According to EAM (force field), the Cu-Pt-Al compound Cu2PtAl3 (space group P4/mmm) (remark: doubtful: it relaxed to a cell whose proportions differ from the given one's by over 8%) has a stiffness matrix element C11 of 61.74 GPa, a stiffness matrix element C12 of 99.06 GPa, a stiffness matrix element C13 of 86.12 GPa, a stiffness matrix element C33 of 181.8 GPa and a stiffness matrix element C44 of 42.83 GPa.

At the r2SCAN+D3(BJ) level, W2S2SeTe (space group P3m1) (-2% biaxial strain in the (0001) plane) shows a mean atomic volume of 20 A^3/atom.

At the GGA-PBEsol level, tetragonal yttrium sulfide fluoride shows a G_Hill of 61.80 GPa, a Hill Young's modulus EH of 157.3 GPa, a stiffness matrix element C11 of 191.8 GPa, a stiffness matrix element C12 of 77.25 GPa and a stiffness matrix element C13 of 78.47 GPa.

At the r2SCAN+rVV10 level, ordered SnSe0.5Te0.5 (space group Cm) (uniaxially strained by -1% along [100]) shows a conduction-band effective mass of 0.17 m₀.

At the r2SCANh level, RaMoF6 (space group R-3m) (-1% biaxial strain in the (11-20) plane) shows a highest spin moment of any atom of 1.719 μ_B.

According to HSE06+D3, C8H6N2O2S4 (space group P-1) (at 4 GPa) (remark: doubtful: two programs disagree under rVV10) has a b lattice parameter of 5.390 Å. As measured, C8H6N2O2S4 (P-1) has a = 4.733, b = 5.627, c = 10.879 Å (single crystal, 298 K, single-crystal X-ray diffraction, on the paper's own axes).

According to QSGW, KMg4PAs2 (space group P4/mmm) has a calculated smallest valence-to-conduction band gap at the same k-point of 2.300 eV.

At the TASK level, Cs2LiYI6 (space group Fm-3m) (+2% uniaxial strain along [110]) (remark: doubtful) shows a conduction-band effective mass of 1.26 m₀.

According to r²SCAN, the Ta-W-Ti compound Ta2W3Ti2 (space group R-3m) has a bulk elastic modulus of 214 GPa.

According to MACE-MPA-0 (machine-learned potential), Cd3SbI3 (space group Pm) has a mean atomic volume of 44 A^3/atom.

At the DFT-LDA level, ScMnNS (space group P4/mmm) shows a net magnetic moment μ of 0.8 μB per atom.

According to HISS, Cd3Sn2Se2Te3 (space group C2/m) (constrained to the Pb3Sn2Se2Te3 lattice) (remark: doubtful) has a calculated smallest valence-to-conduction band gap at the same k-point of 1.071 eV.

At the M06-SX level, the Cr-Mo compound Cr4Mo3 (space group C2/m) shows a calculated E_gap of 0.0 eV.

At the HSE level, the cadmium mercury selenide CdHg2Se3 (space group F222) (remark: doubtful) shows a N(E) within ~0.2 eV of EF of 0.295 states/eV per atom.

According to r²SCAN, ordered Ba0.5Sr0.5TlI3 (space group R3) (uniaxially strained by +1.5% along [0001]) has a length of lattice vector a of 8.700 Å, a length of lattice vector c of 23.09 Å, a theoretical density of 4.592 g/cc, a mean nearest-neighbour distance of 3.357 Å, a smallest first-neighbour distance of thallium of 3.502 Å and a distance from Tl to its farthest first-shell neighbor of 3.556 Å.

According to RPA@r2SCAN, CuNi2In2 (space group P-3m1) has a ΔEf of -0.1 eV/atom.